Calculated properties

| compound | symmetry | system | theory | remark | result | experiment |
|---|---|---|---|---|---|---|
| paratellurite (TeO$_{2}$) | - | using r2SCAN+D4 cell and atomic positions | DFT (r2SCAN) | of the electrons alone, at long wavelengths | RI 2.26; birefringence Δn 0.146 | refractive index 2.26 (at 633 nm), size of the birefringence 0.16 (paratellurite, single crystal, at 589 nm) |
| fersmite (CaNb$_{2}$O$_{6}$) | - | structure from r2SCAN relaxation | r2SCAN with independent particles and G0W0's gap, at 589 nm | - | RI 2.10; birefringence Δn 0.0710 | refractive index 2.1 (along b, immersion in S-Se melts) |
| SmAlO3 | Pnma | - | BLYP | of the electrons alone, at long wavelengths | RI 2.06; birefringence Δn 0.0386 | - |
| tremolite Ca$_{2}$Mg$_{5}$Si$_{8}$O$_{22}$(OH)$_{2}$ | - | - | hybrid DFT (HSE06) | of the electrons alone, at long wavelengths | RI 1.60; birefringence Δn 0.0296 | refractive index 1.62 (tremolite, at 589 nm, single value for birefringent crystal), size of the birefringence 0.028 (tremolite, single crystal, at 589 nm, maximum birefringence) |
| Mn$_{4}$Nb$_{2}$O$_{9}$ | P-3c1 | - | PBE+U | of the electrons alone, at long wavelengths | RI 2.25; birefringence Δn 0.0740 | - |
| InP | - | - | PBE0 | of the electrons alone, at long wavelengths | RI 2.99; birefringence Δn 0.000 | refractive index 3.4 |
| MgO | - | - | DFT (r2SCAN) | of the electrons alone, at long wavelengths | RI 1.71 | refractive index 1.74 (mean index) |
| CaSnSiO$_{5}$ | C2/c | - | r2SCAN0 | of the electrons alone, at long wavelengths | RI 1.72; birefringence Δn 0.0429 | refractive index 1.784 (malayaite, at 589 nm, single value given for biaxial mineral) |
| NaI | Fm-3m | - | PBE0 | of the electrons alone, at long wavelengths | RI 1.77; birefringence Δn 0.000 | refractive index 1.775 (NaCl type, at 589 nm, 291 K) |
| hexagonal CdSe | - | geometry: r2SCAN-rVV10 | r2SCAN+rVV10 with independent particles and HSE06's gap | at long wavelengths | RI 2.47; birefringence Δn 0.00955 | refractive index 2.56 (low-intensity index), size of the birefringence 0.0195 (single crystal, at 2600 nm) |
| NiWO$_{4}$ | P2/c | - | PBE+D3 | of the electrons alone, at long wavelengths | RI 2.94; birefringence Δn 0.205 | - |
| thortveitite-type Mn$_{2}$P$_{2}$O$_{7}$ | C2/m | - | PBE+D3 | D3 may have made this false; of the electrons alone, at long wavelengths | RI 1.86; birefringence Δn 0.0590 | refractive index 1.695 (at 589 nm) |